[DFT (LDA)] α-dicobalt silicide: Co spin moment = 0.19 μB
[revPBE] Na7Co2O6 (C2/c): Co spin moment = 2.37 μB, O spin moment = 0.26 μB
[vdW-DF-cx] CdCl2-type cobalt chloride: Co spin moment = 2.47 μB [expt.: ordered moment 3.1 μB (rhombohedral, for Co, neutron diffraction)]
[DFT (LDA)] spinel CoCr2O4 (Fd-3m): Co spin moment = 2.01 μB, Cr spin moment = 2.08 μB
[HSEsol] trirutile cobalt tantalate: Co spin moment = 2.62 μB
[vdW-DF2] C15 TaCo2 (Fd-3m): Co spin moment = 0.30 μB
[revTPSS] CoGa3 (P42/mnm): Co spin moment = 0.00 μB
[PBE+U] Co4Nb2O9 (P-3c1): Co spin moment = 2.55 μB [expt.: ordered moment 2.32 μB (trigonal, for Co, neutron diffraction)]
[DFT-PBEsol] calcite-type cobalt carbonate: Co spin moment = 2.42 μB
[B3LYP] cubic cobalt diselenide: Co spin moment = 1.13 μB
[vdW-DF3-opt2] L21 Co2FeGe: Co spin moment = 1.35 μB, Fe spin moment = 2.79 μB [expt.: ordered moment 2.56 μB (for Fe, 5 K, powder neutron diffraction)]
[B3LYP] L21 Co2TiAl: Co spin moment = 1.42 μB [expt.: ordered moment 0.35 μB (for Co)]